DFT results

Task: estimate the SevenNet-l3i5+D3(BJ) (machine-learned potential) result for triclinic Y4N2STeSe (No. 2) (P-1 configuration, 80% heteroatomic pairs).
Answer: ΔHf -1.9 eV per atom

Q: What does DFT (PBEsol) give for tetragonal CaAgTe2 (No. 123)?
A: The spectral reflectance at 589 nm is 22.71 %, the index of refraction at 589 nm is 2.335, the absorption index k at 589 nm is 0.980, the index of refraction at 193 nm is 1.491 and the absorption index k at 193 nm is 1.981.

Q: What does optB86b-vdW give for tetragonal dicobalt boride (No. 140) (uniaxial strain ∥ [110]: -1%)?
A: The computed band-gap energy is 0.0 eV.
Experiment gives unstrained Co2B (I4/mcm) a band gap of 0 eV (a metal, no gap).

Q: What does DFT (r2SCAN) give for monoclinic Na5HF4 (No. 12)?
A: The ΔHf is -2.4 eV per atom.

Q: What does DFT (r2SCAN) give for triclinic CuMnO2 (No. 2) ((001)-plane biaxial strain: +2%, cell clamped out of plane)?
A: The max. atomic spin moment ms is 3.733 μB, the strain energy is 6.495 meV atom⁻¹ and the average of the two in-plane principal stresses (tension taken as positive) is 4.795 GPa.
In experiments on unstrained CuMnO2 (triclinic low-temperature crednerite (C-1 setting), P-1), the ordered moment is 3.03 μB (for Mn, 4 K, neutron powder diffraction).

Q: What does DFT (LDA) give for monoclinic NbPtAg3Pd (No. 6) (Amm2 ordering) (remark: doubtful: it includes the strain energy of another functional's geometry)?
A: The ΔE relative to the Pm configuration is -5.025 meV atom⁻¹.

Task: estimate the rev-vdW-DF2 result for monoclinic InMnI3 (No. 12).
Answer: computed band-gap energy 1.1 eV

Task: estimate the HISS result for tetragonal ScMn2Ga4 (No. 139) (remark: doubtful).
Answer: average volume per atom 17 A^3/atom

Task: estimate the PBEsol+SOC result for trigonal TaFeTe2 (No. 156) (up-up-down magnetic order).
Answer: magnetic moment per atom 0.1 Bohr magnetons per atom

Q: What does PBEsol+D3(BJ) give for monoclinic Rb2Al2As2O (No. 12) (remark: doubtful)?
A: The harmonic average of the effective mass of holes over crystal directions is 0.495 m0.

Q: What does DFT (PBEsol) give for Co2Cu3NiAl6 (Pm) (+4.5% uniaxial strain along [001])?
A: The DOS near EF (about ±0.4 eV) is 0.386 states/eV per atom, the strain energy is 14.73 meV atom⁻¹ and the uniaxial stress (tension positive) is 8.840 GPa.

Task: estimate the LAK result for BaPb2Ta2O8 (R3m).
Answer: harmonic average of the effective mass of holes over crystal directions 1.264 m0

Q: What does N12 give for hexagonal LiBa2AgAs2 (No. 187)?
A: The bulk modulus is 42 GPa.

Task: estimate the rev-vdW-DF2 result for tetragonal SrAg6Sn2 (No. 123).
Answer: DOS near EF (about ±0.2 eV) 0.297 states/eV per atom

Q: What does MS-PBEl give for Pr2Zr2O5S2 (I4/mmm) (+3% biaxial strain in the (001) plane)?
A: The max. atomic spin moment ms is 1.905 μB, the strain energy is 18.55 meV atom⁻¹ and the average of the two in-plane principal stresses (tension taken as positive) is 5.668 GPa.

Task: estimate the DFT (LDA) result for tetragonal ZrCrAl6 (No. 123).
Answer: DOS near EF (about ±0.2 eV) 0.484 states/eV per atom, DOS spin polarization near EF 32.27 %, max. atomic spin moment ms 1.359 μB, MAE (positive for easy axis) 0.003 meV atom⁻¹, MAE density (easy axis if positive) 0.026 MJ/m³ and atomic orbital magnetic moment (most magnetic element) -0.013 μB

Task: estimate the HSEsol result for Ti3Ru3IrPt2Sn3 (Imm2) (+2.25% uniaxial strain along [100]) (remark: doubtful: the average over energy may be far from the value at the Fermi level itself, and can even change the other way).
Answer: DOS near EF (about ±0.4 eV) 0.217 states/eV per atom

Task: estimate the rev-vdW-DF2 result for LiH2I (P21/m) (+0.75% biaxial strain in the (001) plane).
Answer: computed lowest direct bandgap 4.757 eV

Task: estimate the EAM (force field) result for orthorhombic Co4PtNi (No. 25).
Answer: average volume per atom 12 A^3/atom

Q: What does HSE03 give for HgGa2Te2Se2 (P1)?
A: The computed band-gap energy is 1.4 eV.

Task: estimate the SevenNet-l3i5 (machine-learned potential) result for orthorhombic VNi2Si3 (No. 72).
Answer: average volume per atom 14 A^3/atom

Task: estimate the r2SCAN+rVV10 result for tetragonal Sr2NiO3I (No. 129).
Answer: magnetic moment per atom 0.2 Bohr magnetons per atom

Q: What does SevenNet-l3i5+D3(BJ) (machine-learned potential) give for alpha-nitrogen (No. 205)?
A: The average volume per atom is 21 A^3/atom.

Q: What does DFT (PBEsol) give for monoclinic Ag2AlBiO4 (No. 10)?
A: The computed lowest direct bandgap is 1.668 eV.

Task: estimate the optB88-vdW result for trigonal SbSe (No. 164) (lattice parameters set to SbTe values).
Answer: DOS near EF (about ±0.4 eV) 0.240 states/eV per atom

Task: estimate the DFT (r2SCAN) result for PbZn7O8 (P3m1).
Answer: unit-cell parameter a 6.619 Å, c 5.384 Å, mass density 6.444 g cm⁻³, avg. NN distance rNN 1.996 Å, shortest O–neighbor distance in the first coordination shell 1.958 Å and maximum first-shell O–neighbour separation r_max 2.025 Å

Q: What does MS-PBEl give for orthorhombic NbMoCo3Al3 (No. 25) (remark: doubtful: it includes the strain energy of another functional's geometry)?
A: The ΔHf is -0.2 eV per atom.

Q: What does DFT (PBEsol) give for Cd2GaBiO6 (R3)?
A: The elastic tensor component C44 is 55.25 GPa, the isotropic Poisson ratio (VRH) is 0.320, the longitudinal acoustic velocity (polycrystalline average) is 5.259 km/s, the speed of sound (shear waves, polycrystal) is 2.707 km/s and the Debye temperature (elastic) is 390.9 K.

Task: estimate the DFT (PBEsol) result for tetragonal Hg2ZnSe2Te (No. 119).
Answer: ΔHf -0.3 eV per atom

Q: What does WC give for tetragonal Pt5Co2Sn (No. 139) (remark: doubtful: it includes the strain energy of another functional's geometry)?
A: The ΔHf is -0.2 eV per atom.

Q: What does r2SCAN+D3(BJ) give for C48H20Cl4 (P-1) (at 4 GPa)?
A: The lowest zone-center optical phonon frequency (negative if imaginary) is 51.39 cm⁻¹.

Q: What does DFT (PBEsol) give for tetragonal CrIrPd6 (No. 123) (remark: doubtful)?
A: The speed of sound (shear waves, polycrystal) is 2.536 km/s and the Debye temperature (elastic) is 348.7 K.